With DFT-PBEsol, we obtain for Sn3Pb6Si [R3m] a calculated density of 7.329 g cm⁻³, an average distance from each atom to its closest neighbor of 2.843 Å, a lattice parameter a of 4.672 Å, a length of lattice vector c of 58.53 Å and a mean Pb-site bond distance (CN = 4) of 2.919 Å. With DFT-PBE, we obtain for WMo$_{2}$ [#164] a calculated density of 13.10 g cm⁻³, an average distance from each atom to its closest neighbor of 2.740 Å, a lattice parameter a of 4.477 Å, a length of lattice vector c of 2.744 Å and a mean W-site bond distance (CN = 8) of 2.744 Å. With PBE+D3(BJ), we obtain for LiLaO$_{2}$ [#123] a calculated density of 5.811 g cm⁻³, an average distance from each atom to its closest neighbor of 2.127 Å, a lattice parameter a of 3.968 Å, a length of lattice vector c of 3.227 Å and a mean La-site bond distance (CN = 4) of 2.557 Å. Calculations on PbGeO2 [Cm] with rev-vdW-DF2 yield a calculated density of 7.368 g cm⁻³, an average distance from each atom to its closest neighbor of 1.999 Å, a lattice parameter a of 4.974 Å, a unit-cell parameter b of 4.861 Å, a length of lattice vector c of 11.63 Å and a ∠(a, c) of the conventional cell of 91.32 degrees. With r²SCAN+rVV10, we obtain for SnGe$_{2}$Sb$_{2}$Se$_{6}$ [#160] a calculated density of 5.713 g cm⁻³, an average distance from each atom to its closest neighbor of 2.736 Å, a lattice parameter a of 3.961 Å, a length of lattice vector c of 62.97 Å and a d$_{avg}$ (Se site to first-shell neighbours) of 2.938 Å. Calculations on TiTaRuCu [#216] ((001) in-plane biaxial strain of -2.4%) with DFT-PBE yield a calculated density of 10.76 g cm⁻³, an average distance from each atom to its closest neighbor of 2.705 Å, a minimum distance from Cu to its nearest neighbors of 2.705 Å, a distance from copper to the furthest atom in its first coordination sphere of 2.705 Å and a lattice strain Δd/d$_{0}$ of the (001) planes of 4.665 %. With DFT-PBE, we obtain for Mg$_{2}$Zn$_{3}$O$_{5}$ [#160] a calculated density of 4.381 g cm⁻³, an average distance from each atom to its closest neighbor of 1.995 Å, a lattice parameter a of 3.276 Å, a length of lattice vector c of 39.72 Å and a mean O-site bond distance (CN = 4) of 2.000 Å. With rev-vdW-DF2, we obtain for SnReSe$_{4}$ [#187] a calculated density of 7.485 g cm⁻³, an average distance from each atom to its closest neighbor of 2.649 Å, a lattice parameter a of 3.586 Å, a length of lattice vector c of 12.37 Å and a mean Se-site bond distance (CN = 3) of 2.649 Å. With rev-vdW-DF2, we obtain for zinc tin nitride (ZnSnN$_{2}$) [#156] a calculated density of 6.362 g cm⁻³, an average distance from each atom to its closest neighbor of 2.054 Å, a lattice parameter a of 3.406 Å, a length of lattice vector c of 5.512 Å and a mean Zn-site bond distance (CN = 4) of 2.058 Å. Calculations on Ga$_{4}$TeSe$_{2}$S [#156] (P3m1 configuration, 12% heteroatomic pairs) with PBE+D3(BJ) yield a calculated density of 4.932 g cm⁻³, an average distance from each atom to its closest neighbor of 2.473 Å, a lattice parameter a of 3.820 Å and a length of lattice vector c of 31.79 Å. With PBE+D3(BJ), we obtain for W$_{3}$TaS$_{2}$Se$_{6}$ [#6] a calculated density of 8.975 g cm⁻³, an average distance from each atom to its closest neighbor of 2.478 Å, a lattice parameter a of 5.694 Å, a unit-cell parameter b of 3.288 Å, a length of lattice vector c of 12.56 Å and a ∠(a, c) of the conventional cell of 90.04 degrees. Calculations on MoNbS$_{2}$Se$_{2}$ [#187] with PBE+D3(BJ) yield a calculated density of 5.951 g cm⁻³, an average distance from each atom to its closest neighbor of 2.496 Å, a lattice parameter a of 3.291 Å, a length of lattice vector c of 12.22 Å and a mean Nb-site bond distance (CN = 6) of 2.465 Å. Calculations on cubic perovskite TlNiF$_{3}$ [#221] with DFT-PBE yield a calculated density of 7.488 g cm⁻³, an average distance from each atom to its closest neighbor of 2.242 Å, a lattice parameter a of 4.140 Å and a mean Tl-site bond distance (CN = 12) of 2.928 Å. When it is measured, a = 4.11 Å (cubic perovskite, metastable high-pressure phase). With DFT-PBE, we obtain for AgNdO$_{2}$ [#141] a calculated density of 7.382 g cm⁻³, an average distance from each atom to its closest neighbor of 2.381 Å, a lattice parameter a of 4.675 Å, a length of lattice vector c of 11.70 Å and a mean Ag-site bond distance (CN = 4) of 2.401 Å. Calculations on SnGe$_{2}$Si$_{3}$N$_{8}$ [#5] with DFT-r2SCAN yield a calculated density of 4.969 g cm⁻³, an average distance from each atom to its closest neighbor of 1.768 Å, a lattice parameter a of 9.475 Å, a unit-cell parameter b of 6.794 Å, a length of lattice vector c of 6.642 Å and a ∠(a, c) of the conventional cell of 134.0 degrees. With DFT-PBEsol, we obtain for Mn3Cu3HgAl5 [P4mm] a calculated density of 7.189 g cm⁻³, an average distance from each atom to its closest neighbor of 2.577 Å, a lattice parameter a of 2.826 Å and a mean Hg-site bond distance (CN = 12) of 2.824 Å. Calculations on Li$_{2}$AgF$_{3}$ [#193] with DFT-PBE yield a calculated density of 4.401 g cm⁻³, an average distance from each atom to its closest neighbor of 2.126 Å, a lattice parameter a of 5.377 Å, a length of lattice vector c of 5.387 Å and a min. NN distance for Ag of 2.267 Å. Calculations on NbMoCN [#156] (P3m1 configuration, 62% heteroatomic pairs) with DFT-PBE yield a calculated density of 8.478 g cm⁻³, an average distance from each atom to its closest neighbor of 2.175 Å, a lattice parameter a of 5.933 Å and a length of lattice vector c of 5.522 Å. Calculations on yttrium phosphide (YP) [#216] with DFT-PBEsol yield a calculated density of 3.304 g cm⁻³, an average distance from each atom to its closest neighbor of 2.695 Å, a lattice parameter a of 6.223 Å and a min. NN distance for Y of 2.695 Å. In experiments on YP (Fm-3m), the density is 4.388 g/cm³ (X-ray). With DFT-PBE, we obtain for Lu$_{2}$SSe$_{2}$ [#187] a calculated density of 6.344 g cm⁻³, an average distance from each atom to its closest neighbor of 2.717 Å, a lattice parameter a of 4.280 Å, a length of lattice vector c of 8.909 Å and a d$_{avg}$ (Lu site to first-shell neighbours) of 2.788 Å. Calculations on Si4Ge3 [C2/m] with DFT-PBE yield a calculated density of 3.943 g cm⁻³, an average distance from each atom to its closest neighbor of 2.513 Å, a lattice parameter a of 13.48 Å, a unit-cell parameter b of 3.612 Å, a length of lattice vector c of 6.234 Å and a ∠(a, c) of the conventional cell of 113.6 degrees. Calculations on LiAg$_{2}$Sn [#221] with DFT-r2SCAN yield a calculated density of 7.801 g cm⁻³, an average distance from each atom to its closest neighbor of 2.746 Å and a lattice parameter a of 6.624 Å. Calculations on CaMgPCl [R3m] with PBE+D3(BJ) yield a calculated density of 2.413 g cm⁻³, an average distance from each atom to its closest neighbor of 2.681 Å, a lattice parameter a of 4.023 Å, a length of lattice vector c of 19.27 Å and a mean Cl-site bond distance (CN = 6) of 3.022 Å. Calculations on rutile-type molybdenum dioxide with DFT (LDA) yield a calculated density of 6.669 g cm⁻³, an average distance from each atom to its closest neighbor of 1.944 Å, a lattice parameter a of 4.879 Å, a length of lattice vector c of 2.676 Å and a mean Mo-site bond distance (CN = 6) of 1.991 Å. Experiment gives it a = 4.847, c = 2.814 Å (diffraction). Experiment gives MoO2 (distorted rutile, P21/c) a density of 6.47 g/cm³. With PBE+D3(BJ), we obtain for W2Ta2S3Se5 [P3m1] a calculated density of 8.589 g cm⁻³, an average distance from each atom to its closest neighbor of 2.501 Å, a lattice parameter a of 3.306 Å, a length of lattice vector c of 24.94 Å and a mean Ta-site bond distance (CN = 6) of 2.519 Å. With DFT-PBE, we obtain for Ga$_{2}$Al$_{2}$NAs$_{3}$ [#8] a calculated density of 4.451 g cm⁻³, an average distance from each atom to its closest neighbor of 2.213 Å, a lattice parameter a of 12.68 Å, a unit-cell parameter b of 3.872 Å, a length of lattice vector c of 6.685 Å and a ∠(a, c) of the conventional cell of 100.7 degrees. Calculations on CaCdAl [#189] with DFT-PBEsol yield a calculated density of 4.282 g cm⁻³, an average distance from each atom to its closest neighbor of 2.927 Å, a lattice parameter a of 7.328 Å, a length of lattice vector c of 4.490 Å and a mean Al-site bond distance (CN = 9) of 3.005 Å. Calculations on ScBP$_{2}$ [#8] with DFT-PBE yield a calculated density of 3.072 g cm⁻³, an average distance from each atom to its closest neighbor of 2.135 Å, a lattice parameter a of 15.19 Å, a unit-cell parameter b of 3.294 Å, a length of lattice vector c of 7.962 Å and a ∠(a, c) of the conventional cell of 106.6 degrees. Calculations on K$_{3}$RbSeTe$_{4}$ [#160] with DFT-PBE yield a calculated density of 3.343 g cm⁻³, an average distance from each atom to its closest neighbor of 3.088 Å, a lattice parameter a of 10.41 Å, a length of lattice vector c of 12.56 Å and a d$_{avg}$ (Te site to first-shell neighbours) of 2.785 Å. Calculations on Ga2AlN3 [P3m1] (P3m1 order with 33% unlike pairs) with DFT-PBEsol yield a calculated density of 5.202 g cm⁻³, an average distance from each atom to its closest neighbor of 1.920 Å, a lattice parameter a of 3.160 Å and a length of lattice vector c of 15.39 Å. Calculations on GaB$_{2}$As$_{3}$ [#156] with DFT-r2SCAN yield a calculated density of 5.283 g cm⁻³, an average distance from each atom to its closest neighbor of 2.129 Å, a lattice parameter a of 3.584 Å, a length of lattice vector c of 8.930 Å and a mean Ga-site bond distance (CN = 4) of 2.344 Å. Calculations on NaLiSc$_{2}$Se$_{4}$ [#123] with DFT-PBE yield a calculated density of 4.279 g cm⁻³, an average distance from each atom to its closest neighbor of 2.691 Å, a lattice parameter a of 5.606 Å, a length of lattice vector c of 5.381 Å and a mean Se-site bond distance (CN = 6) of 2.765 Å.